Computed values

Task: estimate the PET-OMAD-S (machine-learned potential) result for B2AsSb (P-4m2).
Answer: elastic constant C44 101.5 GPa, Poisson's ratio (Hill average) 0.208, Vickers hardness (empirical estimate) 12.54 GPa, longitudinal speed of sound in a polycrystal 6.233 km/s, transverse speed of sound in a polycrystal 3.786 km/s and elastic Debye temperature 498.0 K

Q: What does Stillinger-Weber (force field) give for ZnSe (R3m) (ε_biax = +2% in the (0001) plane, all other strains zero)?
A: The lowest optical phonon at the zone centre (negative if imaginary) is 53.49 cm⁻¹.

Q: What does LDA give for Cd5ZnTe3SSe2 (Cm) (remark: doubtful: it includes the strain energy of another functional's geometry)?
A: The energy of mixing from Cd5ZnS4Se2 and Cd5ZnTe4Se2 in the Cm structure is 8.812 meV/atom.

Task: estimate the PET-MAD-S 1.6+D3(BJ) (machine-learned potential) result for Mg2Ga2Se5 (P-3m1).
Answer: shear modulus (Hill average) 20.72 GPa, Young's modulus (Hill average) 50.79 GPa, elastic constant C11 97.79 GPa, elastic constant C12 37.23 GPa, elastic constant C13 10.99 GPa and elastic constant C33 27.40 GPa

Task: estimate the HSEsol result for HfCu3S4 (P-43m).
Answer: volume 21.1 Å³/atom

Task: estimate the rMS-RPBEl result for HfPtPdCu (I-4m2) (+0.8% biaxial strain in the (001) plane).
Answer: density of states within about 0.2 eV of the Fermi level 0.356 states/eV per atom, mean Fermi velocity 5.671 10⁵ m/s, energy relative to the unstrained cell 1.371 meV/atom and mean in-plane stress, positive in tension 2.105 GPa

Q: What does LDA give for Cu2GaSbSe4 (I-42m)?
A: The computed band gap is 0.00 eV.

Task: estimate the r2SCAN+D3(BJ) result for ZrTe2 (R-3m).
Answer: density of states within about 0.2 eV of the Fermi level 0.215 states/eV per atom

Q: What does PET-OMat-S (machine-learned potential) give for PdNiGe (P4/nmm)?
A: The volume is 13.8 Å³/atom.

Task: estimate the HSE06 result for ZrAgAl (P-6m2) (uniaxially strained by -1.5% along [0001]).
Answer: lowest optical phonon at the zone centre (negative if imaginary) 111.2 cm⁻¹

Task: estimate the r2SCAN+rVV10 result for AgAlO2 (P63/mmc).
Answer: computed smallest direct gap 2.995 eV

Task: estimate the PET-OMat-S (machine-learned potential) result for AlAs (+1.5% (110) biaxial strain).
Answer: volume 24.1 Å³/atom
Measurements on unstrained AlAs (F-43m) find a volume of 22.67 Å³/atom (diffraction).

Q: What does PBEsol give for B5P3NSb (R3m)?
A: The density of states within about 0.2 eV of the Fermi level is 0.089 states/eV per atom.

Task: estimate the optB86b-vdW result for Mo4Si2CN (P-3m1).
Answer: density of states within about 0.2 eV of the Fermi level 0.817 states/eV per atom

Q: What does PBEsol give for AlSiP (P3m1)?
A: The lowest optical phonon at the zone centre (negative if imaginary) is 88.95 cm⁻¹, the mean lattice thermal conductivity at 300 K is 71.16 W/(m K), the lattice thermal conductivity across the c axis at 300 K is 73.83 W/(m K), the lattice thermal conductivity along the c axis at 300 K is 65.83 W/(m K) and the mean lattice thermal conductivity at 300 K with a single isotope of each element is 71.95 W/(m K).

Task: estimate the PET-OMat-S (machine-learned potential) result for TiGe2 (I4/mmm) (on the lattice of MoGe2) (remark: without LO-TO splitting).
Answer: top optical phonon 235 cm-1